DFT results

According to PBEsol, rhombohedral Na₂O₆SeZr (R3̄) has a density ρ of 4.668 g cm⁻³, an average nearest-neighbour interatomic distance of 1.945 Å, a unit-cell edge length a of 5.394 Å, a unit-cell edge length c of 13.22 Å and an average nearest-neighbor distance at the 6-coordinate Se site of 1.802 Å.
According to PBEsol, tetragonal Cs₂F₅Pt (P4/mmm) has a formation energy per atom of -2.11 eV per atom.
Measurements on unstrained Y2C3 (Pu2C3 type, I-43d) find a band gap of 0 eV (a metal, no gap). According to TM, cubic yttrium sesquicarbide (I4̄3d) (uniaxially strained by +2.4% along [001], zero transverse strain) has a calculated E_gap of 0.00 eV.
At the TASK level, tetragonal Br₆Cs₂HgPd (I4/mmm) shows a median optical transition energy of 6.341 eV.
According to r2SCAN, monoclinic IrNi₂PtSc₂ (C2/c) has a DOS within ~0.4 eV of E_F of 0.820 states/eV per atom.
At the HSE06+D3(BJ) level, rhombohedral tantalum diselenide (R3̄m) (uniaxial strain ∥ [11̄00]: +1.6%) shows a DOS within ~0.2 eV of E_F of 0.442 states/eV per atom and a ⟨v_F⟩ of 6.092 10⁵ m/s.
At the HSE06+D3 level, trigonal Al₂Cd₂Se₃Te₂ (P3̄m1) shows a calculated direct band gap of 1.884 eV.
According to rSCAN, orthorhombic bismuth oxysulfide (Pnnm) ((100) biaxial strain, ε = +1.5%) has a calculated E_gap of 1.27 eV.
Experiment gives CuBS2 (I-42d) an optical gap of 3.61 eV (at an unstated temperature, by diffuse reflectance, on a powder). According to HSE06, CuBS2 (I-42d) (-0.8% biaxial strain in the (100) plane) has a calculated direct band gap of 2.711 eV, an E_strained − E_unstrained of 1.133 meV atom⁻¹ and a direction-averaged in-plane stress σ_ip (positive for tension) of -1.492 GPa.
In the lab, GeO (amorphous) shows a refractive index of 1.78. According to r2SCAN, tetragonal germanium monoxide (P4/nmm) has an E_onset (α = 10 μm⁻¹) of 2.931 eV, a reflectance R at λ = 589 nm of 24.31 %, a real refractive index (589 nm) of 2.945, an extinction coefficient k at 589 nm of 0.000, a real refractive index (193 nm) of 2.288 and an extinction coefficient k at 193 nm of 1.657.
At the PET-OMAD-S (machine-learned potential) level, rhombohedral Cu₄Pt₃ (R3m) shows a lowest optical phonon frequency at Γ (imaginary shown as negative) of 35.26 cm-1.
According to r2SCAN, hexagonal Co₇Zr (P6̄m2) has a V/N of 11.9 Å³/atom.
According to r²SCAN+rVV10, cubic C₂N₄Sn (Pn3̄m) (remark: doubtful) has a directionally averaged hole effective mass (harmonic mean) of 1.909 m0.
At the HSE06 level, rhombohedral Au₂BiSe (R3̄m) (remark: without LO-TO splitting) shows a top zone-centre optical mode of 122 cm-1.
At the r2SCAN level, rhombohedral B₆Ba₂CaO₁₂ (R3̄) shows a directionally averaged hole effective mass (harmonic mean) of 2.822 m0 and a median optical transition energy of 12.19 eV.
According to PBEsol, rhombohedral cadmium hafnate (R3̄) (in the CaHfO₃ lattice) has an average nearest-neighbour interatomic distance of 2.086 Å and an average nearest-neighbor distance at the 6-coordinate Cd site of 2.366 Å.